First-principles data

PBEsol predicts that Pb₃S₂Se (Immm, orthorhombic) has a V/N of 26.6 A^3/atom. r²SCAN+rVV10 gives the B27 titanium monosilicide(1 0 0) surface (t_film = 6.5 Å) an ionization energy of 3.02 eV. PBEsol predicts that the orthorhombic Ag₃Sn(1 0 0) surface (t_film = 9.5 Å) has an E_surf of 0.75 J/m2. PBE predicts that the ordered Cd₀.₅Hg₀.₅S₀.₅Se₀.₅(112̄0) surface (P3m1, trigonal) (t_film = 6.5 Å) has an E_surf of 0.19 J/m2. HSE06@PBE gives a nanosheet of HfSSe an ionization energy of 6.29 eV. PBEsol predicts that a nanosheet of MoW₂Te₆ has an EA of 3.63 eV. PBEsol predicts that the ordered Cd₀.₇₅Zn₀.₂₅Se(112̄0) surface (P3m1, trigonal) (t_film = 6.3 Å) has an EA of 4.02 eV. r²SCAN+D3(BJ) gives NbW₂MoS₈ (Cm, monoclinic) a near-Fermi-level density of states (DOS, window half-width ≈ 0.4 eV) of 0.213 states/eV per atom. PBE+D3(BJ) predicts that ordered ZnS₀.₅Se₀.₅ (R3m, rhombohedral) has a calculated minimum vertical band gap of 1.514 eV. WC gives a Fe-on-Mg substitution (site 2 of 2) in ordered Mg₀.₇₅Cd₀.₂₅O (P4/mmm, tetragonal) (-2% biaxial strain in the (001) plane, 1/12 doping) a total spin moment ms of the cell of 4.03 Bohr magnetons and a largest single-site spin moment (m_max) of 3.527 Bohr magnetons. rev-vdW-DF2 gives ordered Sc₀.₅In₀.₂₅Al₀.₁₂₅Ga₀.₁₂₅N (Fmm2, orthorhombic) (remark: doubtful) a me* of 0.75 m_0. LDA predicts that the Co₂NiSi₆(1 1 0) surface (Immm, orthorhombic) (t_film = 9.2 Å) has a work function Φ of 5.34 eV. r2SCAN gives a (11-20) film of CoPt (about 8 Å thick ({110} on the underlying cubic axes), with Ir for the outermost Co) a work function Φ of 5.11 eV. PBE+D3(BJ) predicts that a nanosheet of ordered GaTe₀.₅Se₀.₅ (R3m, rhombohedral) (thickness of 3 layers) has an energy of cleavage of 0.33 J/m2. PBE+D3(BJ) predicts that SnSSe (P3m1, trigonal) has a me* of 0.32 m_0. r²SCAN+rVV10 gives the (0 0 1) surface of elemental silicon (Si) (5.4 Å film with H-terminated surfaces) (remark: doubtful: it includes the strain energy of another functional's geometry) a surface energy referenced to the bulk and molecular H₂ of 0.603 J/m2. PBE+D4 gives the (1 1 0) surface of zinc monoselenide (ZnSe) (t_film = 10.0 Å) an EA of 3.77 eV. In the lab, the (110) surface of ZnSe (F-43m) shows an electron affinity of 4.12 eV ((110) face, photoemission ionisation energy minus band gap). PBEsol predicts that TiHfCN (P4mm, tetragonal) has a near-Fermi-level density of states (DOS, window half-width ≈ 0.4 eV) of 0.254 states/eV per atom. r2SCAN predicts that ordered Hf₀.₅Zr₀.₅N (C2/m, monoclinic) has an E_f of -1.92 eV/atom. AM05 predicts that CuAg₃Br₄ (P4̄3m, cubic) has an E_f of -0.30 eV/atom. HSE06@PBE gives the (010) surface of SnSiO4 (Cmmm) (9.8 Å film) a calculated minimum vertical band gap of 2.971 eV. HSEsol predicts that Sb2Se3 (Pnma) has a calculated minimum vertical band gap of 1.234 eV. When Sb2Se3 (Pnma) is measured, the smallest direct gap is 1.17 eV (orthorhombic, 298 K). PBEsol predicts that the eta-AuSn₄(0 0 1) surface (Ccce, orthorhombic) (t_film = 6.4 Å) has a work function Φ of 4.12 eV. PBEsol predicts that the (110) surface of B2 PtAl (Pm-3m) (4.3 Å film) has a nearest-neighbor distance averaged over all atoms of 2.601 angstrom, a slab thickness d between the centres of the outermost atoms of 2.158 angstrom and a shortest interatomic distance d_min of 2.601 angstrom. optB86b-vdW predicts that the (100) surface of HfPtGe2 (Pmn21) (7.6 Å film) (remark: doubtful: it includes the strain energy of another functional's geometry) has an E_surf of 1.60 J/m2. rSCAN gives the ordered Ba₀.₇₅Sr₀.₂₅(1 1 0) surface (Fm3̄m, cubic) (t_film = 13.7 Å) (remark: doubtful: it includes the strain energy of another functional's geometry) an E_surf of 0.34 J/m2. r2SCAN predicts that ordered Mg₀.₅Cd₀.₅SnO₃ (R3, rhombohedral) has a V/N of 12.1 A^3/atom. PBEsol gives the (100) surface of beta-Ga2O3 (C2/m) (17.9 Å film) an EA of 4.81 eV. In experiments on it, the electron affinity is 4 eV (single crystal, (100) face, photoemission spectroscopy). PBEsol predicts that a neutral In vacancy (site 3 of 4) in ordered In₀.₅Ga₀.₂₅Al₀.₂₅As₀.₅P₀.₅ (P1, triclinic) (supercell of 32 atoms) has an average nearest-neighbor outward relaxation at the defect site of -0.512 angstrom and a greatest distance moved by any host atom of 0.701 angstrom. LDA predicts that a nanosheet of ordered FeSe₀.₅Te₀.₅ (P4mm, tetragonal) (thickness of 4 layers) has a near-Fermi-level density of states (DOS, window half-width ≈ 0.2 eV) of 0.910 states/eV per atom, a spin polarization ratio near the Fermi energy of -13.99 % and a largest single-site spin moment (m_max) of 1.759 Bohr magnetons. SevenNet-0+D3(BJ) (machine-learned potential) gives ordered Mg₀.₅Cd₀.₅Sn₀.₅Ge₀.₅O₃ (R3, rhombohedral) a ΘD (elastic) of 454.6 K. r²SCAN+D3(BJ) gives a nanosheet of cadmium dichloride (CdCl₂) (R3̄m, rhombohedral) (thickness of 2 layers) an ionization energy of 8.35 eV.